| Compound | Symmetry | Case | Theory | Remark | Result | experiment |
|---|---|---|---|---|---|---|
| Sr5P2O2 | Pbam | - | PET-MAD, harmonic, on a structure that the potential relaxed and DFT didn't | - | MLIP-predicted lowest ω_opt(Γ) (< 0 if imaginary) 49 cm-1; MLIP highest zone-center phonon frequency without the non-analytical correction 391 cm-1; phonon ω_min over cell-doubling q (ML potential, < 0 if imaginary) 16 cm-1; largest imaginary phonon frequency from a machine-learning potential (given as negative, 0 if none) 0 cm-1; phonon ω_max (MLIP) 418 cm-1; mean phonon frequency ⟨ω⟩ (MLIP) 181 cm-1 | - |
| Cs3Mn2Se4 | C2/c | - | DFT-r2SCAN | - | net magnetization 0.00 μB per atom | - |
| MnFe | Pmmn | - | DFT-r2SCAN | - | largest site-resolved magnetic moment 3.31 μ_B; μ_0M_s 0.00 T; absolute DOS spin polarization at E_F 0.00 %; energy of the lowest non-ferromagnetic order relative to the ferromagnetic state -128 meV per magnetic atom | - |
| Y2C3Sb | P1 | no spin | r²SCAN+rVV10 | - | density 5.08 g/cm^3; cohesive energy (E_coh) 6.35 eV atom⁻¹; total density of states (TDOS) at E_F 0.209 per eV per atom | - |
| Li4Ba2Fe2Al2As5P | Pmm2 | - | DFT-r2SCAN | - | energy of the lowest non-ferromagnetic order relative to the ferromagnetic state -352.6 meV per magnetic atom | - |
| GeSb2S7 | P-1 | - | r²SCAN+rVV10 | - | density 3.41 g/cm^3; E_compound − E_competing phases 72 meV per atom; cohesive energy (E_coh) 3.33 eV atom⁻¹ | - |
| MnGeTeO6 | P21 | - | r²SCAN+U+rVV10 | - | net magnetization 0.00 μB per atom | - |
| Ca5P8 | C2/m | - | diffusion Monte Carlo on cohesion (with LDA's fixed nodes, against r²SCAN) | - | DMC correction to E_coh -0.22 eV atom⁻¹ | - |
| La2Te3 | P42/nmc | - | r²SCAN+rVV10 | - | calculated smallest direct band-gap energy E_g,dir 0.69 eV | La2Te3 (I-43d): band gap = 1.4 eV |
| CsCr2F6 | Imma | - | DFT-HSE06 | - | calculated E_g 0.34 eV | - |
| Sn2Se3 | Pnma | - | r²SCAN+rVV10 | - | E_form -0.45 eV atom⁻¹ | - |
| Ti7MnC8 | Fm-3m | double counting: fixed, bands: r2scan, kelvin: 600 | r²SCAN+DMFT at 600 K with a fixed double counting | - | magnetic-ion PDOS normalized to the total DOS at the poorer DMFT gap edge (0 when the gap is absent or determined by a wide band) 0.00 % | - |
| FeScAlCrTe6 | Cm | - | r²SCAN+rVV10 | - | largest site-resolved magnetic moment 3.40 μ_B; μ_0M_s 0.00 T; energy of the lowest non-ferromagnetic order relative to the ferromagnetic state -127 meV per magnetic atom | - |
| ErCoGe | P63mc | - | DFT-r2SCAN | 4f levels left out | calculated E_g 0.00 eV | - |
| K3Cu2O5 | Cmmm | - | r²SCAN+U | - | calculated E_g 1.33 eV | - |
| CoAlO3 | R-3 | - | DFT-HSE06 | - | calculated E_g 4.49 eV | - |
| BaTi3Ga5 | C2/m | - | DFT-r2SCAN | - | largest site-resolved magnetic moment 0.79 μ_B; μ_0M_s 0.00 T; absolute DOS spin polarization at E_F 0.00 %; energy of the lowest non-ferromagnetic order relative to the ferromagnetic state -22 meV per magnetic atom | - |
| Bi2NiS4 | R-3m | - | r²SCAN+rVV10 | - | largest site-resolved magnetic moment 1.42 μ_B; μ_0M_s 0.00 T; energy of the lowest non-ferromagnetic order relative to the ferromagnetic state -1.1 meV per magnetic atom | - |
| SnS6 | P-1 | - | r²SCAN+rVV10 | - | shear modulus of elasticity 11 GPa; modulus of elasticity in tension 28 GPa | - |
| FeMoO4 | C2/m | - | r²SCAN+U | - | density 4.75 g/cm^3; E_compound − E_competing phases 35 meV per atom | FeMoO4 (β (MnMoO4 type, monoclinic), C2/m): density = 4.368 g/cm³ (X-ray density) |
| CsNbN2 | Fd-3m | (331) surface | DFT-r2SCAN | may be polar | E_surf 1.33 J/m^2 | - |
| Mg2O | P4/nmm | - | DFT-r2SCAN | - | E_form -1.95 eV atom⁻¹ | - |
| CoNbTe2 | P21/c | - | DFT-r2SCAN | - | volume 23.9 Å^3/atom | volume = 22.37 Å³/atom (298 K, diffraction) |
| CoRuWTe6 | Pnma | - | r²SCAN+rVV10 | - | E_form -0.11 eV atom⁻¹ | - |